Computed values

According to PET-OMat-S+D3(BJ) (machine-learned potential), Al6As5Sb [P3m1] ((0001) in-plane biaxial strain of -1.5%) has a directionally averaged lattice thermal conductivity κL at room temperature of 22.89 W/mK, a phonon thermal conductivity κph in the plane normal to c at room temperature of 27.16 W/mK, a lattice thermal conductivity κL along c at room temperature of 14.36 W/mK and an average κL at room temperature (isotopically pure) of 22.97 W/mK.
At the r²SCAN level, CsLiCdSe2 [I-4m2] shows a directionally averaged lattice thermal conductivity κL at room temperature of 1.337 W/mK, a phonon thermal conductivity κph in the plane normal to c at room temperature of 1.589 W/mK, a lattice thermal conductivity κL along c at room temperature of 0.836 W/mK and an average κL at room temperature (isotopically pure) of 1.349 W/mK.
According to PET-MAD-S 1.6 (machine-learned potential), Sn3O4 (tritin tetraoxide) [Pbam] has a directionally averaged lattice thermal conductivity κL at room temperature of 6.281 W/mK and an average κL at room temperature (isotopically pure) of 6.418 W/mK.
At the r2SCAN+D3(BJ) level, CdI2-type tin(IV) selenide (remark: doubtful: two programs disagree under rVV10) shows a directionally averaged lattice thermal conductivity κL at room temperature of 6.949 W/mK, a lattice thermal conductivity κL along c at room temperature of 1.315 W/mK and an average κL at room temperature (isotopically pure) of 7.081 W/mK. As measured, SnSe2 (P-3m1) has a thermal conductivity of 6.9 W/(m K) (single crystal, in the basal plane, 300 K, laser flash) and a thermal conductivity of 0.9 W/(m K) (single crystal, along c, 300 K, laser flash).
According to PET-OMat-S (machine-learned potential), YNiSb [F-43m] has a directionally averaged lattice thermal conductivity κL at room temperature of 8.245 W/mK and an average κL at room temperature (isotopically pure) of 8.480 W/mK. When it is measured, the thermal conductivity is 2.3 W/(m K) (300 K, lattice part).
At the PET-OMAD-S (machine-learned potential) level, antiperovskite Ca3NBi [Pm-3m] (at 1 GPa) shows a directionally averaged lattice thermal conductivity κL at room temperature of 4.495 W/mK and an average κL at room temperature (isotopically pure) of 4.549 W/mK.
According to PET-OMAD-S+D3(BJ) (machine-learned potential), TiSiC2 [P63mc] (at 5 GPa) has a directionally averaged lattice thermal conductivity κL at room temperature of 50.46 W/mK, a phonon thermal conductivity κph in the plane normal to c at room temperature of 64.75 W/mK, a lattice thermal conductivity κL along c at room temperature of 21.87 W/mK and an average κL at room temperature (isotopically pure) of 52.82 W/mK.
According to GGA-PBEsol, ordered Cd0.6Mg0.4S0.2Te0.8 [R3m] (remark: doubtful) has a directionally averaged lattice thermal conductivity κL at room temperature of 3.061 W/mK, a phonon thermal conductivity κph in the plane normal to c at room temperature of 3.418 W/mK, a lattice thermal conductivity κL along c at room temperature of 2.348 W/mK and an average κL at room temperature (isotopically pure) of 3.110 W/mK.
According to PET-OMAD-S (machine-learned potential), zinc-blende gallium(III) phosphide [F-43m] has a directionally averaged lattice thermal conductivity κL at room temperature of 98.26 W/mK and an average κL at room temperature (isotopically pure) of 109.8 W/mK. In the lab, it shows a thermal conductivity of 77 W/(m K) (zincblende, 298 K).
At the r²SCAN level, KAlSi [P-6m2] (remark: doubtful: two programs disagree under PBEsol) shows a directionally averaged lattice thermal conductivity κL at room temperature of 9.531 W/mK, a phonon thermal conductivity κph in the plane normal to c at room temperature of 12.88 W/mK, a lattice thermal conductivity κL along c at room temperature of 2.832 W/mK and an average κL at room temperature (isotopically pure) of 9.708 W/mK.
At the r²SCAN level, InN [F-43m] shows a directionally averaged lattice thermal conductivity κL at room temperature of 118.3 W/mK and an average κL at room temperature (isotopically pure) of 119.9 W/mK. Measurements on InN (wurtzite, P63mc) find a thermal conductivity of 1 W/(cm K) (300 K).
At the PET-OMat-S (machine-learned potential) level, Mg2ZnO3 [P3m1] (at p = 6 GPa) shows a directionally averaged lattice thermal conductivity κL at room temperature of 31.36 W/mK, a phonon thermal conductivity κph in the plane normal to c at room temperature of 38.90 W/mK, a lattice thermal conductivity κL along c at room temperature of 16.27 W/mK and an average κL at room temperature (isotopically pure) of 34.00 W/mK.
According to r²SCAN, ordered Sn0.5Ge0.5O2 [I-4m2] (remark: doubtful: two programs disagree under PBEsol) has a directionally averaged lattice thermal conductivity κL at room temperature of 14.29 W/mK, a phonon thermal conductivity κph in the plane normal to c at room temperature of 15.21 W/mK, a lattice thermal conductivity κL along c at room temperature of 12.43 W/mK and an average κL at room temperature (isotopically pure) of 14.50 W/mK.
At the PET-MAD-S 1.6 (machine-learned potential) level, NaYSe2 [R-3m] shows a directionally averaged lattice thermal conductivity κL at room temperature of 4.844 W/mK, a phonon thermal conductivity κph in the plane normal to c at room temperature of 6.272 W/mK, a lattice thermal conductivity κL along c at room temperature of 1.987 W/mK and an average κL at room temperature (isotopically pure) of 4.950 W/mK.
At the r²SCAN level, Ca5MgTe6 [P31m] shows a directionally averaged lattice thermal conductivity κL at room temperature of 2.638 W/mK, a phonon thermal conductivity κph in the plane normal to c at room temperature of 1.738 W/mK, a lattice thermal conductivity κL along c at room temperature of 4.437 W/mK and an average κL at room temperature (isotopically pure) of 2.667 W/mK.
According to GGA-PBEsol, lithium niobite (LiNbO2) has a directionally averaged lattice thermal conductivity κL at room temperature of 22.39 W/mK, a phonon thermal conductivity κph in the plane normal to c at room temperature of 31.01 W/mK, a lattice thermal conductivity κL along c at room temperature of 5.148 W/mK and an average κL at room temperature (isotopically pure) of 22.77 W/mK.